Simulation summary

DFT-PBE predicts that V(Y)× (next to 3 Ge) in Y₁₀Ge₃Si₃ (P-62m) (32-atom cell, chemical potentials of the pure elements) has a formation energy of 3.03 eV.
DFT-PBE predicts that WTa₂C₃ (P2₁/m) has a density of states within about 0.4 eV of the Fermi level of 0.381 states/eV per atom.
DFT-PBE gives Sn₂Au₂CuAg(100) surface (Immm) (8.0 Å thick layer) a mean distance to the nearest neighbour of 2.713 Å, a distance between the film's outermost nuclei of 6.048 Å and a shortest distance between two atoms of 2.653 Å.
DFT-PBEsol predicts that beta-tin-type indium monoantimonide has a lattice constant a of 5.805 Å, a lattice constant c of 3.171 Å, a density of 7.354 g/cm³, a mean distance to the nearest neighbour of 3.009 Å and a shortest distance between two atoms of 3.009 Å. In the lab, InSb (cubic, F-43m) shows a density of 5.775 g/cm³ (300 K).
DFT (LDA) gives a sheet of HfSSe (P21/m) (1 layer) a calculated band gap of 0.57 eV.
DFT-PBEsol gives Cuᵢ× in antifluorite dipotassium monoxide (K-rich environment, 48 atoms per supercell) a formation energy of 2.88 eV.
HSE06@PBE predicts that HfSnO₄ (Cmmm) has a calculated band gap of 4.20 eV.
MACE-MPA-0 (machine-learned potential) predicts that Nb(Ta)× in Ru₆NbTa (P4/mmm) (32-atom cell, chemical potentials of the pure elements) has a formation energy of 0.32 eV.
MS2 gives a sheet of 3R-NbSe2 (R3m) (4 layers) a work function of 5.70 eV. In experiments on NbSe2 (P63/mmc), the work function is 5.9 eV.
PET-OMAD-S (machine-learned potential) predicts that yuanjiangite (SnAu) has a volume of 22.5 Å³ per atom. As measured, it has a volume of 22.35 Å³/atom (diffraction).
DFT (LDA) predicts that TlBS₃(010) surface (P2₁/c) (5.9 Å thick layer) has an ionization potential of 4.91 eV.
DFT-r2SCAN gives Ga2Al3InP4As2 (Cm) a density of 3.824 g/cm³, a mean distance to the nearest neighbour of 2.393 Å, a lattice constant a of 17.30 Å, a lattice constant b of 3.963 Å, a lattice constant c of 7.929 Å and a β of the conventional cell of 103.3 °.
r2SCAN+rVV10 gives Sb(S) (site 4 of 4) in ZrHfS₂TeSe (Pm) (1 of 8 replaced) a calculated gap between filled and empty levels of 0.000 eV.
DFT-PBEsol predicts that VGaSr₂O₆ (Fm-3m) has a calculated widest gap near the Fermi level of 1.427 eV and a calculated gap between filled and empty levels of 1.427 eV.
PET-OMAD-S (machine-learned potential) predicts that Al₆P₃Sb₂As(100) surface (C2) (18.4 Å thick layer) has a surface energy of 0.71 J/m².
DFT-r2SCAN gives MoWNb(11-20) surface (P3m1) (4.5 Å thick layer) (remark: doubtful: it includes the strain energy of another functional's geometry) a surface energy of 2.91 J/m².
DFT-PBEsol predicts that C11b AlCr₂ has a density of states within about 0.2 eV of the Fermi level of 0.853 states/eV per atom and a mean Fermi velocity of 2.746 10⁵ m/s.
DFT-PBEsol predicts that V(Ge)× (site 2 of 5) in Si₂Ge₅C (P3m1) (32-atom simulation cell) has a density of states within about 0.4 eV of the Fermi level of 0.232 states/eV per atom.
DFT (LDA) predicts that a nanosheet of chromium silicon tritelluride (R-3) (2 layers thick) has an electron affinity of 4.71 eV.
DFT-HSE06 gives Cd substituting for Ga in InGaSSe (P-6m2) (1 in 8) (remark: doubtful: the moment doesn't fit the electron count, so bands are partly filled on this k-mesh) a calculated widest gap near the Fermi level of 0.995 eV, a calculated gap between filled and empty levels of 0.000 eV, a net spin moment of the cell of 0.500 μB and a largest spin moment on one atom of 0.080 μB.
DFT-PBEsol gives Mo₂Ba₃O₇ (I4/mmm) (remark: doubtful) a density of states within about 0.4 eV of the Fermi level of 0.380 states/eV per atom.
DFT-r2SCAN gives o-hafnium(IV) oxide(100) surface (Pca2₁) (5.2 Å thick layer) an electron affinity of 3.19 eV. In experiments on HfO2 (phase not stated), the electron affinity is 2.7 eV.
PET-OMat-S (machine-learned potential) predicts that Cd(Ca) in Cu₆Ca₂P₅ (Fmmm) (1 of 4 replaced) has a substitution energy of 3.28 eV.
DFT-r2SCAN gives AuLa(010) surface (Cmcm) (5.7 Å thick layer) a density of states within about 0.2 eV of the Fermi level of 1.085 states/eV per atom.
DFT-PBEsol gives rock-salt columbium carbide(001) surface (Fm-3m) (8.9 Å thick layer) a mean distance to the nearest neighbour of 2.128 Å, a distance between the film's outermost nuclei of 6.736 Å and a shortest distance between two atoms of 2.035 Å.
DFT-PBEsol predicts that face-centered tetragonal indium metal(001) surface (6.8 Å thick layer) has a work function of 4.17 eV. Experimentally, In (I4/mmm) has a work function of 4.12 eV.
DFT-r2SCAN predicts that Al₃Sc₃Y₂N₈ (Pmm2) has a highest zone-centre vibration of the computed cell of 743.4 cm⁻¹.
DFT-PBE predicts that Al₂GeSiO₇(010) surface (Cm) (11.8 Å thick layer) has a calculated band gap of 2.93 eV.
rSCAN predicts that a nanosheet of Ga₆Te₂Se₃S has an ionization potential of 5.95 eV.
MACE-MPA-0 (machine-learned potential) predicts that In(Cu)× in Ga₂CuInO₄ (P-6m2) (32-atom cell, chemical potentials of the pure elements) has a formation energy of 0.94 eV.
DFT-PBE gives Cd3ZnSe2Te2 (Cmm2) a hole mass (harmonic mean over directions) of 0.143 m_e.
MACE-MPA-0 (machine-learned potential) predicts that Cr₂AsSb(11-20) surface (P-6m2) (3.8 Å thick layer) has a surface energy of 0.72 J/m².